First-principles data

C6H14Cl2N2O2Pt (Pc) by r2SCAN+rVV10 → volume 9.9 Å³/atom; vs observed: volume 10.52 Å³/atom (100 K, diffraction)
LaIrPdSi2 (I-4m2) by r2SCAN meta-GGA → interband ε2 (0.5 eV) 69, interband ε2 (0.75 eV) 48, interband ε2 (1 eV) 29, interband ε2 (1.25 eV) 22, interband ε2 (1.5 eV) 16, interband ε2 (2 eV) 15
CuCoAlO4 (P4_1) by r2SCAN+U → mean Bader basin volume (Cu) 10.5 Å³, mean Bader basin volume (Co) 7.3 Å³, mean Bader basin volume (Al) 3.2 Å³, mean Bader basin volume (O) 11.2 Å³
ZrMn6Fe6 (Cm) by r2SCAN meta-GGA → shear modulus 77.8 GPa, Young's modulus 190 GPa, Poisson ratio 0.22, density 7.07 g/cm³, hydrostatic bulk modulus 113 GPa, universal anisotropy index 0.20
FeTh2Se5 (C2/c) by HSE06 hybrid DFT → calculated band gap 1.92 eV
V6FeSn (Pm-3) by r2SCAN meta-GGA → plasma frequency 2.17 eV, rms Fermi velocity 1.64 ×10⁵ m/s, resistivity times mean free path 19.3 ×10⁻¹⁶ Ω m²
CsRb2NbTe4 (I-42m) by r2SCAN+rVV10 → electron density of states mass 0.94 m_e, effective density of conduction states at 300 K 2.3e+19 per cm³, distance to the next conduction band 0.02 eV, hole mass 1.1 m_e, hole density of states mass 0.98 m_e, effective density of valence states at 300 K 2.4e+19 per cm³
Ba2Be2O(BO3)2 (P-6c2) by r2SCAN meta-GGA → distance to the next valence band 0.00 eV
HfZrCu (Cmcm) by r2SCAN meta-GGA → calculated band gap 0.00 eV
Mg4Cu2Ga3 (C2/m) by r2SCAN meta-GGA → colour CIELAB (L*) 85, colour CIELAB (a*) 0.00, colour CIELAB (b*) -2, colour CIELAB (C*) 2
C13H16O3 (P2_1) by r2SCAN+rVV10 → mean Bader basin volume (C) 9.3 Å³, mean Bader basin volume (H) 6.4 Å³, mean Bader basin volume (O) 15.0 Å³
C7H14CdN2O11P2 (P-1) by r2SCAN+SOC → r2SCAN gap with the coupling 2.92 eV